[HSE06] Sr2ZnO3 (Imm2) (remark: doubtful: two programs disagree under PBEsol): computed smallest valence-to-conduction band gap at the same k-point = 3.607 eV
[HSE06] potassium gold iodide K2AuI (Fm-3m): computed smallest valence-to-conduction band gap at the same k-point = 2.931 eV
[r²SCAN] La2Zr2O5S2 (I4/mmm), at 6 GPa: computed smallest valence-to-conduction band gap at the same k-point = 2.561 eV
[HSE06] MgZn2SeTeS (Cm): computed smallest valence-to-conduction band gap at the same k-point = 2.084 eV, polycrystalline shear modulus in the Voigt-Reuss-Hill approximation = 23.20 GPa, modulus of elasticity (Hill average) = 60.95 GPa, Hill-averaged Poisson ratio = 0.314, polycrystalline P-wave velocity = 4.425 km/s, speed of sound (shear waves, polycrystal) = 2.305 km/s
[HSE06] SrAl2Si2O8 (P-3): computed smallest valence-to-conduction band gap at the same k-point = 6.838 eV
[r²SCAN+rVV10] BaGe2F6 (Immm): computed smallest valence-to-conduction band gap at the same k-point = 3.955 eV
[LDA (VWN)] GaBNAs (P-6m2), -0.5% (0001) biaxial strain (remark: doubtful: the gap is so narrow that the bands may be crossed or inverted): computed smallest valence-to-conduction band gap at the same k-point = 0.290 eV
[HSE06] magnesium lanthanum niobium oxide Mg2LaNbO6 (I4/m): computed smallest valence-to-conduction band gap at the same k-point = 2.975 eV
[HISS] Hf2TiSe4S2 (C2/m): computed smallest valence-to-conduction band gap at the same k-point = 1.215 eV
[DD-RSH-CAM] CdCl2-type NiO2: computed smallest valence-to-conduction band gap at the same k-point = 3.634 eV
[HSE06] Al6P3SbAs2 (Cm), cell parameters taken from Ga6P3SbAs2: computed smallest valence-to-conduction band gap at the same k-point = 1.809 eV
[HSE06] ordered Cd0.625Hg0.125Zn0.25Te (P3m1): computed smallest valence-to-conduction band gap at the same k-point = 1.152 eV
[HSE06] BaSbO3 (R-3), -1.5% (11-20) biaxial strain: computed smallest valence-to-conduction band gap at the same k-point = 2.797 eV, elastic strain energy = 4.550 meV per atom, average in-plane normal stress (+ tensile, − compressive) = -3.390 GPa [measured: unstrained BaSbO3 (breathing-distorted cubic perovskite, Fm-3m): smallest direct gap 2.54 eV (powder, 300 K, diffuse reflectance spectroscopy)]
[LDA] NaHSe (Amm2): computed smallest valence-to-conduction band gap at the same k-point = 1.800 eV
[r²SCAN] ordered Ba0.5Sr0.5AgP (P-3m1): computed smallest valence-to-conduction band gap at the same k-point = 0.703 eV
[GW (G₀W₀@HSE06)] AgGaGeSe4 (I-4), +1.2% uniaxial strain along [100]: computed smallest valence-to-conduction band gap at the same k-point = 2.574 eV [measured: unstrained Ag0.5Ga0.5Ge0.5Se2 (alloy, I-42d): band gap 1.86 eV]